Formula; Symmetry; System; Theory; Remark; Calculated band gap E_g [eV]; observed
ScIn₂GaO₆; P6̄m2; at 8 GPa; GW (G0W0@PBE); -; 3.29; -
Zr₂HfN₃; Immm; on the lattice of Zr2TiN3; GGA-PBE; -; 0.00; -
ordered W₀.₅Mo₀.₅Se₂; P6̄m2; +1.6% biaxial strain in the (0001) plane; LDA; -; 0.81; W0.5Mo0.5Se2 (monolayer, P63/mmc): optical gap 1.57 eV (monolayer, 300 K, photoluminescence)
Ga₃AlPAs₃; Cm; -; PBEsol+D3; -; 1.04; -
Ca₃ZnO₄; Pmm2; -; PBE0@PBE; -; 4.12; -
Pb₃Zr₂TiO₉; Amm2; -; r²SCAN+rVV10; -; 3.05; -
AlNbO₄; P4̄m2; -; B3LYP; -; 3.81; -
ordered Ga₀.₅Sc₀.₅N; P3m1; on the lattice of GaAlN2; HSE06; -; 4.52; -
TlI; Fm3̄m; -; LDA; -; 1.47; TlI (Cmcm): band gap 2.79 eV
scrutinyite-type SnO₂; -; -; GGA-PBEsol; -; 0.67; SnO2 (Pbcn): band gap 3.74 eV (film, optical transmission)
KPb₂PCl₂; P6̄m2; at 2 GPa; HSE06@PBE; -; 0.44; -
CuInSe₂; P4̄m2; +2% biaxial strain in the (001) plane, other dimensions held; HSE06; doubtful: the pseudopotential, basis or grid may have caused an error; 0.00; unstrained CuInSe2 (phase not stated): band gap 1.04 eV (bulk material)